Computed values

Within GW (G₀W₀@PBEsol), CaCdF4 (calcium cadmium fluoride) (space group P4/mmm) (+1.6% (100) biaxial strain) is found to have a calculated lowest direct band-gap energy E_dir of 7.070 eV. GeSiO4 (space group P2) was studied in HSE03, where its calculated lowest direct band-gap energy E_dir equals 5.820 eV. Within HSE06@PBE, CaPdF6 (space group R-3) (-3% biaxial strain in the (0001) plane, other dimensions held) is found to have a calculated lowest direct band-gap energy E_dir of 4.523 eV. chalcopyrite ZnSiP2 (space group I-42d) (in the ZnGeP2 lattice) was studied in PBE, where its calculated lowest direct band-gap energy E_dir equals 1.482 eV. When unstrained ZnSiP2 (chalcopyrite, I-42d) is measured, the smallest direct gap is 2.98 eV (A transition, pseudodirect material). A sheet of Sb2Te3 (+3% biaxial strain in its plane) was studied in PBE+D3(BJ) (remark: doubtful), where its calculated lowest direct band-gap energy E_dir equals 0.917 eV. W3MoS8 (tungsten molybdenum sulfide) (space group Imm2) was studied in LDA, where its calculated lowest direct band-gap energy E_dir equals 1.481 eV. Experiment gives Mo0.25W0.75S2 (alloy, P63/mmc) a band gap of 2.27 eV (1 layer, 300 K, scanning tunnelling spectroscopy). Within PBEsol, Si2CGe (space group I-42d) (+1.5% biaxial (100) strain at constant perpendicular cell length) is found to have a calculated lowest direct band-gap energy E_dir of 0.417 eV. Within PBEsol, NaClF2 (space group R-3m) is found to have a calculated lowest direct band-gap energy E_dir of 3.375 eV. cubic HfO2 was studied in r2SCAN, where its calculated lowest direct band-gap energy E_dir equals 4.359 eV. In the lab, HfO2 (phase not stated) shows a smallest direct gap of 5.9 eV. ferroelectric LiNbO3 (space group R3c) was studied in PBE, where its calculated lowest direct band-gap energy E_dir equals 3.480 eV. As measured, it has a smallest direct gap of 3.8 eV (single crystal, optical absorption). Within HSE06@PBE, LuAlO3 (lutetium aluminum oxide) (space group P63/mmc) (-1.5% (10-10) biaxial strain) is found to have a calculated lowest direct band-gap energy E_dir of 5.945 eV. Within PBE+D3(BJ), Li8SiGeO8 (space group Amm2) (uniaxial strain ∥ [010]: +1.6%) is found to have a calculated lowest direct band-gap energy E_dir of 4.594 eV.